Calculated properties

crystal	space group	case	functional	remark	result	expt.
Tm(0001) grown on Cs₂GeF₆(111)	-	-	r²SCAN+rVV10	-	shortest nearest-neighbor distance across the interface 2.50 Å; interface dipole 2.30 eV	-
SrO₂(001) grown on LiI(110)	-	-	r²SCAN+rVV10	-	work of separation W_sep 0.329 J m⁻²; shortest nearest-neighbor distance across the interface 1.98 Å; interface dipole -0.861 eV	-
Ti(101̄0) grown on ZrSiO₄(110)	-	-	r²SCAN+rVV10	-	shortest nearest-neighbor distance across the interface 2.14 Å; interface dipole -0.193 eV	-
AlSb(110) with a NiSi overlayer	-	-	r2SCAN	-	interfacial energy γ 0.926 J m⁻²	-
junction between In₀.₃₁₂₅Ga₀.₆₈₇₅As₀.₇₅Sb₀.₂₅ and AlSb₀.₄₃₇₅As₀.₅₆₂₅, strained to InP (001)	-	-	HSE06 + spin-orbit coupling	-	CBM of the second layer relative to the first layer 0.680 eV; VBM of the first layer relative to the second layer 0.378 eV; calculated Eg(first layer) 0.495 eV; calculated Eg(second layer) 1.55 eV	-
K0.5Na0.5SbO3/PbTiO3 on KTaO3(001)	-	-	a dielectric-dependent hybrid + spin-orbit coupling	this method failed a lab check: barrier for electrons	CBM of the second layer relative to the first layer 2.04 eV	-
Li2SrHfO4	I-42m	(001) surface	r2SCAN	may be polar	E_surf 1.86 J m⁻²	-
Ge(111) with a Gd₃Si₅ overlayer	-	-	r²SCAN with HSE06 band edges	4f levels left out	φBn 0.117 eV; φBp 0.535 eV	-
Mo(100) grown on Ti₄O₅(001)	-	-	r²SCAN+rVV10	-	work of separation W_sep 3.10 J m⁻²; shortest nearest-neighbor distance across the interface 2.21 Å; contact potential difference Φ(film) − Φ(substrate) 1.91 eV	-
LaOBr(001) on Si(100)	-	-	r²SCAN+rVV10 with HSE06 band edges	-	VBM of the film relative to the substrate -2.99 eV; CBM of the film relative to the substrate 0.917 eV	-
Ru(0001)/Al₂O₃(112̄0) (corundum structure) stack	-	-	r²SCAN+rVV10 with HSE06 band edges	-	φBn 3.60 eV	-
rhombohedral HfTaC₂	R3̄m	-	r2SCAN	-	modulus of rigidity 220 GPa; elastic modulus 529 GPa	HfTaC2 (alloy, Fm-3m): Young's modulus 549 GPa (95.7% dense)
GaP(100) on BiOCl(001)	-	-	r²SCAN+rVV10 with HSE06 band edges	-	VBM of the film relative to the substrate 3.08 eV; CBM of the film relative to the substrate 1.93 eV	-
Mo(110)/Mo₂C(111) (ζ-Fe2N structure) stack	-	-	r²SCAN+rVV10	-	work of separation W_sep 4.38 J m⁻²; adhesion energy Wad (capped at twice the metal's surface energy) 4.38 J m⁻²; contact angle θ 72.6 deg; interfacial separation 1.69 Å	-
tetragonal Ba₂Mn₃Sb₂O₂	I4/mmm	-	r2SCAN	-	highest magnetic moment on any atom 4.11 Bohr magnetons; saturation magnetization 0.00 T; modulus of the electron spin polarization P(EF) 0.00 %; ferromagnetic stabilization energy relative to the lowest competing magnetic order -238 meV per magnetic atom	ordered moment 3.56 μB (single crystal, for Mn, 6 K, single-crystal neutron diffraction)
V₃Sn(110) grown on In₂O₃(110)	-	-	r²SCAN+rVV10	-	shortest nearest-neighbor distance across the interface 1.77 Å; interface dipole 0.103 eV	-